Computed values

Formula, Space group, System, Theory, Remark, Result, observed
Au4N3Br2Cl, C2, -1.5% axial strain in the [100] direction, r²SCAN, -, maximum distance from N to its first-shell neighbors 2.079 Å; average transverse strain 0.527 %, -
FePd, P63/mmc, -, GGA-PBE, -, DOS near EF (about ±0.2 eV) 0.847 states/eV per atom; mean Fermi velocity ⟨vF⟩ 3.488 10⁵ m/s; spin polarisation near the Fermi level -66.12 %; max. atomic spin moment ms 3.002 Bohr magnetons, "FePd (CuAu type, P4/mmm): ordered moment = 2.9 μB (for Fe, ordered state)"
CoFe, Pm-3m, -1% axial strain in the [111] direction, WC, -, net magnetic moment μ 2.21 Bohr magnetons per atom, "unstrained CoFe (CsCl type (B2), Pm-3m): saturation moment per atom = 2.35 μB (atomically ordered)"
AlB3N4, Imm2, at 0.5 GPa, PBE+D3(BJ), -, unit-cell parameter a 2.636 Å; lattice constant b 13.04 Å; unit-cell edge length c 4.703 Å; mass per unit volume 2.370 g/cm3; ⟨dNN⟩ 1.499 Å; smallest first-neighbour distance of aluminum 1.660 Å, -
WN, P63/mmc, -, GGA-PBE, -, K0 384 GPa, WN (P-6m2): bulk modulus = 383 GPa
Sc2SnHfO6, R-3, at 3 GPa, r²SCAN+rVV10, doubtful, electron effective mass m* 1.05 m_e, -
GaSbSe2Te, -, "isolated sheet, isotropic in-plane strain of +1.5%", GGA-PBEsol, without LO-TO splitting, ω_max(Γ) 214 1/cm, -
MgCd4O5, R-3m, -, GGA-PBEsol, -, mean atomic volume 12.3 Å3/atom, -
MoReS2Se2, P-6m2, -, rev-vdW-DF2, -, mean atomic volume 19.4 Å3/atom, -
BAl2P2As, Imm2, -, GGA-PBEsol, -, longitudinal acoustic velocity (polycrystalline average) 7.547 km s⁻¹; shear sound speed (polycrystalline) 4.352 km s⁻¹; Debye temperature ΘD from the average sound velocity 549.2 K, -
Ag2BiGaO4, P-3m1, -, GGA-PBEsol, -, c13 92.13 GPa; c33 345.1 GPa; c44 11.68 GPa; Poisson's ratio νH in the Hill approximation 0.394; longitudinal acoustic velocity (polycrystalline average) 4.245 km s⁻¹; shear sound speed (polycrystalline) 1.779 km s⁻¹, -
galena (PbS), Fm-3m, "biaxially strained by +1% in the (001) plane, cell otherwise fixed", PET-OMat-S (machine-learned potential), without LO-TO splitting, ω_max(Γ) 38 1/cm, unstrained PbS (Fm-3m): highest zone-centre phonon = 65 cm⁻¹ (at 300 K)
Cs2PbGeI6, P4/mmm, at 1.5 GPa, PBE+D3, -, mean atomic volume 44.6 Å3/atom, -
FeCoNi, P3m1, "+2% uniaxial deformation along [0001], cell otherwise fixed", GGA-PBEsol, -, net magnetic moment μ 1.57 Bohr magnetons per atom, "unstrained Fe0.333Co0.333Ni0.333 (alloy, Fm-3m): saturation moment per atom = 1.702 μB (5 K, SQUID magnetometry)"
SiO2, Pccn, -, HSE06@PBE, -, theoretical band gap 7.47 eV, "SiO2 (amorphous, fused silica): band gap = 9.0 eV (298 K)"
Hf2Zr2C3P, R-3m, -, PET-MAD-S 1.6 (machine-learned potential), -, E_form -1.19 eV per atom, -